DFT results

1. Ga₅Gd₃O₁₂ garnet: BLYP v_L 6.01 km s⁻¹, v_T 3.35 km s⁻¹, T_D 477 K; vs experiment: longitudinal speed of sound = 6.393 km/s (garnet, single crystal, 298 K, Hill average of single-crystal constants, adiabatic, ultrasonic pulse), transverse speed of sound = 3.528 km/s (garnet, single crystal, 293 K, Hill average of single-crystal constants, adiabatic, ultrasonic pulse), Debye temperature = 512 K (garnet, single crystal, from elastic constants, from measured elastic constants, Brillouin scattering)
2. Ge₃V₅ (space group I4/mcm, #140): OFR2 average volume per atom 13.4 Å³/atom; vs experiment: Ge3V5 (P63/mcm): volume = 14.23 Å³/atom (diffraction)
3. AsCNb₂ MAX phase: PBE+D3 (remark: without LO-TO splitting) top zone-centre optical mode 628 cm-1
4. Lu₅Si₃ (space group P6₃/mcm, #193): DFT-PBEsol average volume per atom 21.6 Å³/atom; vs experiment: volume = 22.35 Å³/atom (diffraction)